DFT results

rev-vdW-DF2 run on C2HgN2O2 (Cmce) finished: V/N = 15.5 A^3/atom
MS1 run on TaTcIrAl (P-43m) finished: V/N = 14.7 A^3/atom
rev-vdW-DF2 run on Cs2O (R-3m) finished: V/N = 33.3 A^3/atom
LDA run on SiGe (P-3m1) finished: V/N = 20.9 A^3/atom
r²SCAN run on WRu3 (Imm2), -4.5% uniaxial strain along [001] finished: V/N = 13.9 A^3/atom
HSE06 run on half-Heusler TiNiGe (F-43m) finished: V/N = 14.7 A^3/atom
r²SCAN run on RbKH2S2O6 (P1), -3% uniaxial strain along [001] finished: V/N = 14.0 A^3/atom
PBEsol run on antiperovskite Sr3GeO (Pnma), -0.75% biaxial strain in the (001) plane finished: V/N = 25.0 A^3/atom [measured: unstrained Sr3GeO (Pnma): volume = 25.73 Å³/atom (diffraction)]